{"formula": "Ta₃AuC₂As", "sg": "P2₁/m, #11", "xc": "DFT (PBEsol)", "volume [Å³ per atom]": 14.1}
{"formula": "Sc₃BO₆", "sg": "Pnma, #62", "xc": "HSE06 hybrid DFT", "volume [Å³ per atom]": 10.8}
{"formula": "AcNi₂As₂", "sg": "Pnma, #62", "xc": "r2SCAN meta-GGA", "volume [Å³ per atom]": 18.8}
{"formula": "Hf₉C₆As₄", "sg": "P-3m1, #164", "xc": "r2SCAN meta-GGA", "volume [Å³ per atom]": 15.1}
{"formula": "ordered In₀.₅Al₀.₅S", "sg": "I4/mcm, #140", "xc": "r2SCAN+rVV10", "volume [Å³ per atom]": 22.7}
{"formula": "Ag2GeS3", "sg": "Cc", "experiment": "Ag2GeS3 (Cmc21): volume = 22.06 Å³/atom (diffraction)", "xc": "HSEsol", "volume [Å³ per atom]": 21.2}
{"formula": "AgPt₂O₄", "sg": "R-3m, #166", "xc": "r2SCAN+rVV10", "volume [Å³ per atom]": 13.1}
{"formula": "Cu4Zr3Te6", "sg": "C2/m", "xc": "r2SCAN+rVV10", "volume [Å³ per atom]": 24.4}